MACE-MPA-0 (machine-learned potential) predicts that Ti2HfCN2 in I4/mmm has a bulk modulus of 270 GPa.
PBE gives Nb5Si3 in P63/mcm a density of states within about 0.4 eV of the Fermi level of 0.706 states/eV per atom.
PBE predicts that Na2KS3 in Amm2 (uniaxial ε_[100] = +2.25%, ε⊥ = 0) has a calculated smallest direct gap of 1.598 eV.
PET-OMat-S+D3(BJ) (machine-learned potential) gives Li3InN2 in I41/amd a volume of 11 Å³ per atom.
r²SCAN predicts that corundum-type In2O3 in R-3c has an electron effective mass of 0.19 electron masses. Measurements on In2O3 (Ia-3) find an electron mass of 0.3 m_e (crystalline).
PBE+D3(BJ) gives trigonal Te in P3121 (under uniaxial strain of -3% in the [1-100] direction) a volume of 32 Å³ per atom. As measured, unstrained Te (P3121) has a volume of 33.99 Å³/atom (diffraction).
RPBE gives ordered Si0.5Ge2.5N4 in Pm (+1.6% isotropic strain within the (001) plane) a calculated smallest direct gap of 2.531 eV.
MACE-MPA-0 (machine-learned potential) gives a sheet of In2SeS a lowest optical phonon at the zone centre (negative if imaginary) of 66.14 cm⁻¹.